DFT results

crystal & symmetry & functional & energy of formation [eV/atom] & measured \\
\hline
monoclinic BaMoF$_5$ & C2/c, monoclinic & r2SCAN+U & -3.38 & - \\
Lu2Ge2O7 & C2/m & DFT (r2SCAN) & -2.81 & - \\
tetragonal AgIn$_4$AlTe$_8$ & P$\bar{4}$2m, tetragonal & r2SCAN+rVV10 & -0.41 & - \\
CuHg2BS4 & I-4 & DFT (r2SCAN) & -0.31 & - \\
triclinic SrLa$_5$F$_{17}$ & P1, triclinic & DFT (r2SCAN) & -4.45 & - \\
trigonal BaCoIrO$_6$ & P312, trigonal & r2SCAN+U & -1.46 & - \\
monoclinic Zn$_3$TeS$_2$ & Cc, monoclinic & DFT (r2SCAN) & -0.80 & - \\
cubic Cs$_2$NaUCl$_6$ & Fm$\bar{3}$m, cubic & r2SCAN+U & -2.28 & formation enthalpy = -2200 kJ/mol (298.15 K, solution calorimetry) \\